HSE06 run on monoclinic Ga2Al3As5 (space group #8), (11-20) facet, 4.0 Å thin film finished: calculated smallest direct gap = 2.692 eV
PBE run on tetragonal Ca3Hg2 (space group #127), (100) facet, 4.2 Å thin film (remark: doubtful: it includes the strain energy of another functional's geometry) finished: surface energy = 0.71 J/m2
PBE run on orthorhombic RuNi3 (space group #59), (100) facet, 4.1 Å thin film finished: density of states within about 0.2 eV of the Fermi level = 1.806 states/eV per atom
PBEsol run on hexagonal RbMgBO3 (space group #194), germanium-for-boron substitution (GeB), on 1 of 6 sublattice sites finished: substitution energy = 3.98 eV
PBEsol run on orthorhombic AlGaN2 (space group #29), (100) facet, 11.0 Å thin film (remark: doubtful: it includes the strain energy of another functional's geometry) finished: surface energy = 2.01 J/m2
PBE run on orthorhombic Sn3Si5 (space group #38), neutral tin vacancy defect (VSn) (next to 3 Si and 1 Sn), supercell size: 32 atoms, chemical potential limit: Si-rich (remark: doubtful: it includes the strain energy of another functional's geometry) finished: defect formation energy = 1.65 eV
PBE run on Sn3SiGe4 (space group P3m1), neutral Sn vacancy (site 1 of 3), 32-atom cell finished: mean outward shift of the defect site's first shell of neighbours = -0.552 Å, largest shift of a host atom = 0.633 Å
non-SCC DFTB (tight binding) run on alpha-cristobalite SiO2 (space group P41212) finished: volume = 13.5 Å³/atom; vs observed: volume 14.40 Å³/atom (338 K, diffraction)
PBE0@PBE run on CO2 (space group P3121), (0001) surface, 7.7 Å film finished: calculated band gap = 8.43 eV
PBE run on SnSi5C6 (space group P3m1), Ga substituting for Si (site 3 of 5), 5% Ga (remark: doubtful) finished: mean distance from the doped site to its 4 nearest neighbours = 2.049 Å
r2SCAN+rVV10 run on monoclinic TiPdSi2 (space group #11), (010) facet, 7.0 Å thin film finished: density of states within about 0.2 eV of the Fermi level = 0.563 states/eV per atom
PET-OMat-S+D3(BJ) (machine-learned potential) run on SiS2-type BeBr2, neutral interstitial xenon atom (Xe_i), supercell size: 30 atoms, chemical potential limit: Be-rich finished: defect formation energy = 2.34 eV